{"compound": "hexagonal Hg1 Se2 Sn1", "space_group": "#187", "method": "rVV10", "density of states within about 0.2 eV of the Fermi level [states/eV per atom]": 0.232}
{"compound": "trigonal Al1 As1 Ga1 N1", "space_group": "#156", "system": "uniaxial strain ε = +1.5% along [11̄00]", "method": "PBEsol", "density of states within about 0.2 eV of the Fermi level [states/eV per atom]": 0.142, "uniaxial stress, positive in tension [GPa]": 1.347}
{"compound": "Li2CuGe", "space_group": "F-43m", "method": "LAK", "density of states within about 0.2 eV of the Fermi level [states/eV per atom]": 0.250, "mean Fermi velocity [10⁵ m/s]": 9.698}
{"compound": "tetragonal Co2 Fe1 Pd1", "space_group": "#99", "system": "+3.6% biaxial strain parallel to (110)", "method": "PBEsol", "density of states within about 0.2 eV of the Fermi level [states/eV per atom]": 0.881, "mean Fermi velocity [10⁵ m/s]": 3.308, "spin polarisation near the Fermi level [%]": -61.81, "largest spin moment on one atom [μB]": 2.855}
{"compound": "tetragonal Nb1 O6 Pb2 Zr1", "space_group": "#123", "method": "PBE", "density of states within about 0.2 eV of the Fermi level [states/eV per atom]": 0.340}
{"compound": "orthorhombic Hf1 Nb2 Si4 Zr1", "space_group": "#47", "method": "PBEsol", "density of states within about 0.2 eV of the Fermi level [states/eV per atom]": 0.502}
{"compound": "cubic Ca2 Fe1 I6", "space_group": "#225", "method": "PBE", "remark": "doubtful", "density of states within about 0.2 eV of the Fermi level [states/eV per atom]": 0.149}
{"compound": "IrPt3Ge2Si2", "space_group": "Pm", "system": "+3% biaxial strain in the (001) plane", "method": "revPBE", "density of states within about 0.2 eV of the Fermi level [states/eV per atom]": 0.285}
{"compound": "tetragonal Nb1 O3 Sr1", "space_group": "#127", "system": "uniaxial [001] strain of +1.6%, laterally clamped", "method": "r²SCAN", "density of states within about 0.2 eV of the Fermi level [states/eV per atom]": 0.254}
{"compound": "orthorhombic Ge1 Ni2 Si1", "space_group": "#26", "system": "-1.5% biaxial strain parallel to (001)", "method": "WC", "density of states within about 0.2 eV of the Fermi level [states/eV per atom]": 0.281, "energy relative to the unstrained cell [meV/atom]": 3.041, "mean in-plane stress, positive in tension [GPa]": -2.847}
{"compound": "B2 AgCd", "method": "AM05", "density of states within about 0.2 eV of the Fermi level [states/eV per atom]": 0.256}
{"compound": "rocksalt FeO", "system": "+2.4% biaxial strain parallel to (111)", "measured": "FeO (Fm-3m): ordered moment 4.03 μB (for Fe, for the composition Fe₀.₉₉O, at 8 K, by neutron diffraction, on a powder)", "method": "r²SCAN", "density of states within about 0.2 eV of the Fermi level [states/eV per atom]": 0.634, "mean Fermi velocity [10⁵ m/s]": 3.019, "spin polarisation near the Fermi level [%]": -99.83, "largest spin moment on one atom [μB]": 3.681, "energy relative to the unstrained cell [meV/atom]": 7.706, "mean in-plane stress, positive in tension [GPa]": 5.364}